Computed values

PbZnSe2 (R-3m); SevenNet-l3i5 (machine-learned potential) (remark: without LO-TO splitting); maximum zone-center phonon frequency (no LO-TO splitting) 148 cm-1
KMgP (P4/nmm); AM05 (remark: without LO-TO splitting); maximum zone-center phonon frequency (no LO-TO splitting) 348 cm-1
TaHf2NbSi4 (Pmmm); DFT-PBEsol (remark: without LO-TO splitting); maximum zone-center phonon frequency (no LO-TO splitting) 366 cm-1
Ag2CoAl (P4/mmm), at 2 GPa; EAM (force field) (remark: without LO-TO splitting); maximum zone-center phonon frequency (no LO-TO splitting) 295 cm-1
Ta3VS10 (Amm2); PET-OMAD-S (machine-learned potential) (remark: without LO-TO splitting); maximum zone-center phonon frequency (no LO-TO splitting) 500 cm-1
fluorite-type PtAl2 (Fm-3m), -1% biaxial strain parallel to (001); DFT-PBEsol (remark: without LO-TO splitting); maximum zone-center phonon frequency (no LO-TO splitting) 315 cm-1
WC-type WN, (0001) plane strained biaxially by +1.6%, remaining dimensions unchanged; DFT-PBEsol (remark: without LO-TO splitting); maximum zone-center phonon frequency (no LO-TO splitting) 454 cm-1
Sn2CGe (R3m); DFT-PBE (remark: without LO-TO splitting); maximum zone-center phonon frequency (no LO-TO splitting) 502 cm-1
ordered Sc0.5Ga0.5N (P3m1); MACE-MPA-0 (machine-learned potential) (remark: without LO-TO splitting); maximum zone-center phonon frequency (no LO-TO splitting) 509 cm-1
AuGaTe2 (R-3m); PET-OMat-S (machine-learned potential) (remark: without LO-TO splitting); maximum zone-center phonon frequency (no LO-TO splitting) 122 cm-1
zinc-blende CdS (F-43m), +2% uniaxial strain along [111]; SevenNet-l3i5 (machine-learned potential) (remark: without LO-TO splitting); maximum zone-center phonon frequency (no LO-TO splitting) 212 cm-1 [experiment: CdS (F-43m): highest zone-centre phonon = 246 cm⁻¹ (film, 4.1 nm, 100 K, in situ resonant Raman)]
LaCeH6 (R-3m); PET-OMat-S (machine-learned potential) (remark: without LO-TO splitting); maximum zone-center phonon frequency (no LO-TO splitting) 1025 cm-1
rock-salt PbSe (Fm-3m), +2% uniaxial strain along [110]; DFT (LDA) (remark: without LO-TO splitting); maximum zone-center phonon frequency (no LO-TO splitting) 43 cm-1 [experiment: unstrained PbSe (Fm-3m): zone-centre TO phonon = 5.4 meV (far-infrared reflection)]
ordered Mg0.5Zn0.5WO4 (P2); PET-OMat-S (machine-learned potential) (remark: without LO-TO splitting); maximum zone-center phonon frequency (no LO-TO splitting) 853 cm-1
SnSi3 (P3m1), on the lattice of GeSi3; PET-OMat-S (machine-learned potential) (remark: without LO-TO splitting); maximum zone-center phonon frequency (no LO-TO splitting) 510 cm-1
ZrNi3 (Pm-3m); EAM (force field) (remark: without LO-TO splitting); maximum zone-center phonon frequency (no LO-TO splitting) 307 cm-1
D022 NbAl3 (I4/mmm), +2.25% biaxial strain in the (001) plane; MACE-MPA-0 (machine-learned potential) (remark: without LO-TO splitting); maximum zone-center phonon frequency (no LO-TO splitting) 322 cm-1
WS2 (P63/mmc), keeping the WSe2 lattice; DFT (LDA) (remark: without LO-TO splitting); maximum zone-center phonon frequency (no LO-TO splitting) 412 cm-1 [experiment: unstrained WS2 (P63/mmc): highest zone-centre phonon = 438.3 cm⁻¹ (powder, 300 K, infrared reflectance)]
ordered Sc0.5In0.5N (P4/mmm), +3.6% strain along the [110] axis, no transverse cell relaxation; PET-OMat-S (machine-learned potential) (remark: without LO-TO splitting); maximum zone-center phonon frequency (no LO-TO splitting) 497 cm-1
GeSe, sheet, +1.5% biaxial strain in its plane; PET-OMat-S (machine-learned potential) (remark: doubtful: it relaxed to a cell whose proportions differ from the given one's by over 8%; without LO-TO splitting); maximum zone-center phonon frequency (no LO-TO splitting) 235 cm-1
RhPtAl2 (P4/mmm); DFT-PBE (remark: without LO-TO splitting); maximum zone-center phonon frequency (no LO-TO splitting) 373 cm-1
B1 AlN; MEAM (force field) (remark: without LO-TO splitting); maximum zone-center phonon frequency (no LO-TO splitting) 448 cm-1 [experiment: AlN (F-43m): highest zone-centre phonon = 646 cm⁻¹ (film, infrared spectroscopic ellipsometry)]
ScTe (Fm-3m), keeping the ScSe lattice; DFT (LDA) (remark: without LO-TO splitting); maximum zone-center phonon frequency (no LO-TO splitting) 326 cm-1
AlInO3 (P63/mmc); DFT (LDA) (remark: without LO-TO splitting); maximum zone-center phonon frequency (no LO-TO splitting) 780 cm-1
In2CS (R3m); PET-MAD-S 1.6 (machine-learned potential) (remark: without LO-TO splitting); maximum zone-center phonon frequency (no LO-TO splitting) 546 cm-1
As2Te3, 2D form, uniaxial Δa/a0 = +1.5%, with a the shortest lattice vector; DFT-r2SCAN (remark: without LO-TO splitting); maximum zone-center phonon frequency (no LO-TO splitting) 210 cm-1
TaCrCN (R3m); SevenNet-l3i5 (machine-learned potential) (remark: without LO-TO splitting); maximum zone-center phonon frequency (no LO-TO splitting) 744 cm-1
Ni6AlBi (Pmm2); PET-OMat-S (machine-learned potential) (remark: without LO-TO splitting); maximum zone-center phonon frequency (no LO-TO splitting) 297 cm-1
PtHg2 (Fm-3m); PET-OMat-S (machine-learned potential) (remark: without LO-TO splitting); maximum zone-center phonon frequency (no LO-TO splitting) 108 cm-1
ordered Ta0.5Nb0.5N (P-6m2); PET-MAD-S 1.6 (machine-learned potential) (remark: without LO-TO splitting); maximum zone-center phonon frequency (no LO-TO splitting) 670 cm-1
AuCu3-type ScIn3 (Pm-3m); PET-OMat-S (machine-learned potential) (remark: without LO-TO splitting); maximum zone-center phonon frequency (no LO-TO splitting) 175 cm-1
CdHg4S5 (R3m); Stillinger-Weber (force field) (remark: without LO-TO splitting); maximum zone-center phonon frequency (no LO-TO splitting) 367 cm-1